stishovite (SiO2) (P42/mnm), (100) surface, 8.4 Å film
functional: HSEsol
theoretical VBM–CBM gap: 6.6 eV
measured: bulk SiO2 (P42/mnm): optical gap 8.75 eV (single crystal, 290 K, optical absorption threshold)

Cs3Sb2I9 (P-3m1)
functional: PBE+D3(BJ)
theoretical VBM–CBM gap: 1.5 eV
measured: band gap 1.95 eV (layered polymorph, powder, UV-vis reflectance)

ordered Sn₀.₅Si₀.₅C (P4̄m2)
functional: GW (G₀W₀@PBE)
theoretical VBM–CBM gap: 1.7 eV

rock-salt CaSe (Fm-3m), (001) surface, 14.9 Å film
functional: GLLB-SC
theoretical VBM–CBM gap: 4.4 eV
measured: bulk CaSe (Fm-3m): band gap 3.85 eV

SnPbSe2, sheet
functional: HSEsol
theoretical VBM–CBM gap: 1.4 eV

FeAs₄ (0 0 1) (C2/c), 8.9 Å film
functional: PBE
remark: doubtful
theoretical VBM–CBM gap: 0.0 eV

Ta₂O₅ (C2/m)
functional: HSE06@PBE
theoretical VBM–CBM gap: 3.9 eV
measured: Ta2O5 (phase not stated): band gap 4.0 eV

ε-Ti2N (P42/mnm), (100) surface, 12.4 Å film
functional: WC
theoretical VBM–CBM gap: 0.0 eV

VMo₂ReS₈, free-standing 2D crystal
functional: r2SCAN
theoretical VBM–CBM gap: 1.4 eV

Mg3ZnSi4N8 (P1)
functional: PBEsol
theoretical VBM–CBM gap: 3.7 eV

HfSi₂, slab model of the (001) surface, about 9 Å thick, with Ti for the outermost Hf
functional: PBEsol
theoretical VBM–CBM gap: 0.0 eV

KO₃Br (112̄0) (R3m), 18.1 Å film
functional: HSE06
theoretical VBM–CBM gap: 5.6 eV